With DFT (PBEsol), we obtain for the (010) surface of MgZn3S4 (Cm) (5.8 Å film) a calculated smallest direct gap of 2.865 eV. In experiments on Zn0.75Mg0.25S (alloy, P63mc), the band gap is 3.95 eV (film, 300 K, optical transmission).
Calculations on Si replacing B in NaBC (P6_3/mmc, No. 194) (sublattice concentration 1/18) with hybrid DFT (HSE06) (remark: doubtful: it includes the strain energy of another functional's geometry) yield a substitution energy of 2.20 eV.
With DFT (PBEsol), we obtain for Pt2Ni5Ga2 (C2/m, No. 12) a bulk modulus of 219 GPa.
Calculations on Hf substituting for Cr in C15 NbCr2 (Fd-3m) (6.25% Hf) with DFT (r2SCAN) yield a density of states within about 0.4 eV of the Fermi level of 0.894 states/eV per atom.
With vdW-DF2, we obtain for Bi replacing Sb (site 2 of 3) in GeSb3Se6 (P1, No. 1) (sublattice concentration 1/9) (remark: doubtful: the cells may differ in a second way, such as a distortion that only some of them made, so their differences needn't come from the stated change) a density of states within about 0.4 eV of the Fermi level of 0.497 states/eV per atom.
Calculations on CuCoNiS4 (Imma, No. 74) with DFT (r2SCAN) yield a lattice constant a of 6.675 Å, a lattice constant b of 6.745 Å and a lattice constant c of 9.459 Å.
Calculations on a neutral Mg vacancy in MgCd2HgTe4 (P3m1, No. 156) (32-atom supercell) with DFT (PBEsol) yield a calculated widest gap near the Fermi level of 0.432 eV and a calculated gap between filled and empty levels of 0.000 eV.
Calculations on an atomically thin sheet of USb2O6 (C2/m, No. 12) (1 layer thick) with rVV10 yield an ionization potential of 6.43 eV.
Calculations on P substituting for S in a sheet of Cu2VS4 (1 in 16) with BEEF-vdW yield a density of states within about 0.4 eV of the Fermi level of 0.369 states/eV per atom.
With SOGGA11, we obtain for Zr substituting for Al in B2 CoAl (Pm-3m) (1 in 16) a density of states within about 0.4 eV of the Fermi level of 0.606 states/eV per atom.
With TASK, we obtain for InAlGaAs2Sb (P1, No. 1) a hole mass (harmonic mean over directions) of 0.174 m_e.
Calculations on a neutral vanadium vacancy in Nb4VN5 (P-6m2, No. 187) (40-atom simulation cell, with respect to the elemental phases) with r2SCAN+rVV10 yield a formation energy of 4.20 eV.